Calculated properties

At the HSE06 hybrid DFT level, CSe2 in P42/mnm shows a calculated band gap of 2.91 eV.

At the DFT (PBEsol) level, Mo₃Mg₂O₈ in C2/m shows a V/N of 10.8 Å³/atom. Experimentally, Mo3Mg2O8 (P63mc) has a volume of 10.93 Å³/atom (293 K, diffraction).

According to OFR2, Zr3Se4Te2 in C2/m has a density of states N(E) averaged over approximately E_F ± 0.2 eV of 0.085 states/eV per atom.

At the optB86b-vdW level, TiZrGe₂O₈ in I4̄ (+2.4% biaxial strain in the (001) plane) shows a direction-averaged hole mass m_h (harmonic mean) of 0.994 m_e.

According to evGW0@r2SCAN, CaCdC2O6 in R-3 has a calculated band gap of 6.59 eV.

At the DFT (PBEsol) level, RhBaAsO₆ in P3̄1c shows a magnetic moment per atom of 0.22 μB per atom.

At the TM level, Fe₃YSr₂O₉ in P3̄m1 (remark: doubtful: it includes the strain energy of another functional's geometry) shows an E_form of -2.25 eV atom⁻¹.

At the HSEsol level, SrSbAsO₆ in P3̄1c shows a median energy of optical excitations of 11.86 eV.